compound, space group, case, functional, result, measured
hcp nickel, P6_3/mmc, -, HSE12, electronic density of states near the Fermi level (within about 0.2 eV) 0.276 states/eV per atom; spin polarisation of the electronic states near the Fermi level -18.31 %; largest atomic spin magnetic moment 1.002 μ_B, "Ni (Fm-3m): ordered moment 0.62 μB (for Ni, neutron scattering)"
W3In, Pm-3n, -, PBEsol+SOC, electronic density of states near the Fermi level (within about 0.2 eV) 0.464 states/eV per atom, -
barium zinc indium germanide (BaZnIn2Ge), Imm2, -, HSE12s, electronic density of states near the Fermi level (within about 0.2 eV) 0.212 states/eV per atom, -
Ru2Cu2Zn3Cd, Fmmm, +2% biaxial strain in the (001) plane, vdW-DF3-opt1, electronic density of states near the Fermi level (within about 0.2 eV) 0.489 states/eV per atom; strain energy per atom 7.268 meV atom⁻¹; average in-plane stress (σxx + σyy)/2 (tensile > 0) 4.547 GPa, -
Sr-Mg-Pd compound SrMgPd2, R-3m, -, PBEsol, electronic density of states near the Fermi level (within about 0.2 eV) 0.425 states/eV per atom; average Fermi velocity 5.587 10⁵ m/s; G_Hill 26.09 GPa; VRH Young's modulus 65.96 GPa; second-order elastic constant C11 103.4 GPa; second-order elastic constant C12 36.67 GPa, -
Fe-Pd-Pt compound FePdPt2, P4/mmm, +0.75% [110] uniaxial strain, LAK, electronic density of states near the Fermi level (within about 0.2 eV) 0.552 states/eV per atom; largest atomic spin magnetic moment 3.571 μ_B, -
V-W-Mo compound VW2Mo5, I4/mmm, -, r²SCAN, electronic density of states near the Fermi level (within about 0.2 eV) 0.469 states/eV per atom, -
tantalum selenide (Ta2Se3), P2_1/m, "(010)-plane biaxial strain: -3%, cell clamped out of plane", r2SCAN+SOC, electronic density of states near the Fermi level (within about 0.2 eV) 0.346 states/eV per atom; strain energy per atom 23.62 meV atom⁻¹; average in-plane stress (σxx + σyy)/2 (tensile > 0) -6.883 GPa, -
Ru-Co-Ni-Al compound RuCoNiAl3, P4mm, ε_biax = +2% in the (001) plane, PBEsol, "electronic density of states near the Fermi level (within about 0.2 eV) 0.418 states/eV per atom; Drude ħω_p (rms average over x, y and z) 3.981 eV; bare in-plane plasma frequency ωp,ab 4.256 eV; intraband plasma frequency ωp (E ∥ c) 3.364 eV; direction-averaged ρλ 16.11 10⁻¹⁶ Ω m²; ρ0λ within the basal plane 13.39 10⁻¹⁶ Ω m²", -
Mg-Mo-Cu compound MgMoCu2, P4/mmm, -, PBEsol, electronic density of states near the Fermi level (within about 0.2 eV) 0.469 states/eV per atom; average Fermi velocity 5.409 10⁵ m/s; G_Hill 61.31 GPa; VRH Young's modulus 159.5 GPa; second-order elastic constant C11 205.8 GPa; second-order elastic constant C12 88.38 GPa, -
YIrPO, P4/nmm, -, PBEsol, electronic density of states near the Fermi level (within about 0.2 eV) 0.230 states/eV per atom; G_Hill 62.47 GPa; VRH Young's modulus 162.1 GPa; second-order elastic constant C11 280.8 GPa; second-order elastic constant C12 128.3 GPa; second-order elastic constant C13 78.57 GPa, -
Nb-W-Mo compound NbW4Mo, C2/m, under 4 GPa pressure, v2-sregTM, electronic density of states near the Fermi level (within about 0.2 eV) 0.393 states/eV per atom, -